DFT results

Ge_Sn in cubic O2Sn in Pa-3, no. 205 (1 in 16) was studied in B3LYP, where its calculated largest spacing between adjacent energy levels near the Fermi level equals 2.533 eV and its calculated energy gap between occupied and unoccupied states equals 2.533 eV. As measured, undoped O2Sn (rutile, P42/mnm) has a band gap of 3.7 eV (0 K).
Within DFT (r2SCAN), v_H⁰ in hexagonal H3LaO3 (28-atom cell) is found to have a calculated largest spacing between adjacent energy levels near the Fermi level of 3.001 eV and a calculated energy gap between occupied and unoccupied states of 1.196 eV.
In_Cd (site 4 of 4) in Cd2S2TeZn in P3m1, no. 156 (6.25% In) was studied in hybrid DFT (HSE06) (remark: doubtful), where its calculated largest spacing between adjacent energy levels near the Fermi level equals 0.779 eV.
Within hybrid DFT (HSE06), SrAgO2 in C2/m is found to have a calculated largest spacing between adjacent energy levels near the Fermi level of 1.536 eV and a calculated energy gap between occupied and unoccupied states of 1.536 eV.
Within hybrid DFT (HSE06), O substituting for N (site 2 of 3) in Ga2Al3N5 in C2/m (1 in 20) is found to have a calculated largest spacing between adjacent energy levels near the Fermi level of 3.630 eV and a calculated energy gap between occupied and unoccupied states of 0.000 eV. Experimentally, Al0.6Ga0.4N (alloy, wurtzite, P63mc) has a band gap of 4.72 eV (film, 295 K, optical transmission).
Within DFT (r2SCAN), Se_i⁰ in Cd5SSeTe3 in Cm, no. 8 (30-atom cell) is found to have a calculated largest spacing between adjacent energy levels near the Fermi level of 0.796 eV and a calculated energy gap between occupied and unoccupied states of 0.796 eV.
Within DFT (PBEsol), Ge2LaNbO8 in I-4, no. 82 is found to have a calculated largest spacing between adjacent energy levels near the Fermi level of 2.617 eV and a calculated energy gap between occupied and unoccupied states of 2.617 eV.
Ni_Zn in chalcopyrite As2SnZn (1 in 8) was studied in PBE0-1/3 (remark: doubtful: a hybrid seldom loses a moment, so this one has probably kept a false state from its start), where its calculated largest spacing between adjacent energy levels near the Fermi level equals 0.274 eV, its calculated energy gap between occupied and unoccupied states equals 0.000 eV, its net spin magnetic moment per cell equals 0.000 μ_B and its max. atomic spin moment m_s equals 0.003 μ_B. In the lab, undoped As2SnZn (I-42d) shows a band gap of 0.75 eV.